Simulation summary

rhombohedral strontium copper arsenide (SrCu₄As₂) (space group No. 166), -2% isotropic strain within the (0001) plane by GGA-PBEsol → DOS within ~0.2 eV of EF 0.278 states/eV per atom, strain energy Es 9.812 meV atom⁻¹, average in-plane normal stress (+ tensile, − compressive) -4.687 GPa
tetragonal Mn-Fe-Ni compound MnFeNi₆ (space group No. 123), 10 GPa by SevenNet-0 (machine-learned potential) → mean atomic volume 10.6 Å3/atom
β-Si3N4 (space group P63/m), started as P63 by PET-OMat-S+D3(BJ) (machine-learned potential) → mean atomic volume 10.4 Å3/atom [experiment: volume 10.42 Å³/atom (diffraction)]
Fe2CoNiB4 (space group Pm), +3% biaxial strain in the (010) plane, other dimensions held by GGA-PBEsol → total magnetic moment per atom 0.16 Bohr magnetons per atom
tetragonal holmium manganese arsenide (HoMn₄As₂) (space group No. 136) by GGA-PBE → mean atomic volume 14.7 Å3/atom
6H-carborundum, +2% isotropic strain within the (101̄0) plane by HSE06@PBE → theoretical Eg (direct) 4.082 eV [experiment: unstrained SiC (cubic, F-43m): smallest direct gap 6.0 eV (300 K)]
2H-aluminium nitride, -2.4% isotropic strain within the (0001) plane by PW91 → theoretical Eg (direct) 4.729 eV [experiment: unstrained AlN (hexagonal, P63mc): band gap 6.0 eV]
half-Heusler titanium cobalt antimonide, -1.2% [110] uniaxial strain by GGA-PBEsol (remark: without LO-TO splitting) → ω_max(Γ) 270 cm⁻¹ [experiment: unstrained TiCoSb (half-Heusler, F-43m): highest zone-centre phonon 264 cm⁻¹ (300 K, Raman spectroscopy)]
Co (space group Fm-3m) by optB86b-vdW → bulk modulus B 234 GPa [experiment: bulk modulus 187 GPa (fcc)]
monoclinic indium gallium aluminum nitride (In₂GaAlN₄) (space group No. 8), -0.75% [100] uniaxial strain by PET-OMat-S (machine-learned potential) → mean atomic volume 13.5 Å3/atom
rhombohedral tin aluminum hafnium oxide (SnAl₂HfO₆) (space group No. 146) by vdW-DF-cx → conduction-band effective mass 0.78 m_0
hexagonal tantalum iron germanide (TaFeGe) (space group No. 189), spin polarization neglected by DFT-LDA (remark: doubtful: it includes the strain energy of another functional's geometry) → energy relative to the ferromagnetically initialized state -0.24 meV per Fe atom
orthorhombic tantalum niobium nitride (Ta₅NbN₆) (space group No. 25) by rev-vdW-DF2 → DOS within ~0.4 eV of EF 0.071 states/eV per atom
Pb2ZrTaO6 (space group P4/mmm) by LAK → DOS within ~0.2 eV of EF 0.456 states/eV per atom
tetragonal Ni-Cu-Zn compound NiCu₄Zn₅ (space group No. 123), +0.8% isotropic strain within the (001) plane by GGA-PBE (remark: doubtful) → strain energy Es 0.357 meV atom⁻¹
cubic nickel aluminum oxide (Ni₂AlO₄) (space group No. 227) by r²SCAN → mean atomic volume 9.5 Å3/atom